Simulation summary

SCAN+rVV10 predicts that triclinic MnCr2Se4 in P-1, triclinic (under biaxial strain of -3% in the (001) plane) has a largest spin moment on one atom of 4.175 μB.
r2SCAN predicts that L12 VPt3 (-2% [111] uniaxial strain) has a lattice constant a of 3.887 Å, a density of 18.00 g/cm³, a mean distance to the nearest neighbour of 2.725 Å, a shortest distance from Pt to its first shell of neighbours of 2.725 Å, a longest distance from Pt to its first shell of neighbours of 2.772 Å and a mean transverse strain of 0.556 %. Experiment gives unstrained VPt3 (Pm-3m) a = 3.87 Å (diffraction).
PBEsol gives trigonal Lu2CuAl3 in P3m1, trigonal an elastic constant C33 of 86.41 GPa, an elastic constant C44 of 73.07 GPa, a Drude plasma energy (mean over directions) of 3.371 eV, a Drude plasma energy (in the basal plane) of 3.735 eV, a Drude plasma energy (along c) of 2.487 eV and a resistivity times mean free path, ρλ (mean over directions) of 20.36 10⁻¹⁶ Ω m².
PBEsol predicts that Ca3Li2Al in P4/mmm has a volume of 28.3 Å³/atom.